First-principles data

compound & symmetry & expt. & method & remark & ω_max(Γ) [cm⁻¹] \\
\hline
Fr2ThI6 & P-3m1 & - & PET-MAD-S 1.6 (machine-learned potential) & without LO-TO splitting & 140 \\
TiTa2NbC4 & P4/mmm & - & PET-OMat-S (machine-learned potential) & without LO-TO splitting & 660 \\
orthorhombic PtZn₃ & Pmmn, no. 59 & - & MACE-MPA-0 (machine-learned potential) & without LO-TO splitting & 202 \\
monoclinic Zr₃Zn₄In₂ & C2/m, no. 12 & - & PET-OMat-S (machine-learned potential) & without LO-TO splitting & 222 \\
monoclinic Mg₂HfZr₃N₆ & C2/m, no. 12 & - & SevenNet-0 (machine-learned potential) & without LO-TO splitting & 507 \\
tetragonal LaPtInGa₂ & P4/nmm, no. 129 & - & PET-MAD-S 1.6 (machine-learned potential) & without LO-TO splitting & 215 \\
hexagonal SrRu₂O₆ & P6₃/mcm, no. 193 & SrRu2O6 (layered hexagonal, Ru honeycomb, P-31m): highest zone-centre phonon 632.5 cm⁻¹ (powder, 300 K, polarized Raman) & MACE-MPA-0 (machine-learned potential) & without LO-TO splitting & 534 \\
trigonal K₃Cl₂I & P3̄m1, no. 164 & - & MACE-MPA-0+D3(BJ) (machine-learned potential) & without LO-TO splitting & 181 \\
Hf3Au5 & P4/mmm & - & MACE-MPA-0 (machine-learned potential) & without LO-TO splitting & 147 \\
ZrTa2C & Cmmm & - & DFT-PBEsol & without LO-TO splitting & 748 \\
tetragonal MnFe₇ & I4/mmm, no. 139 & - & DFT-PBEsol & without LO-TO splitting & 316 \\
tetragonal MnFe₂Ni & P4mm, no. 99 & - & DFT-PBEsol & doubtful; without LO-TO splitting & 281 \\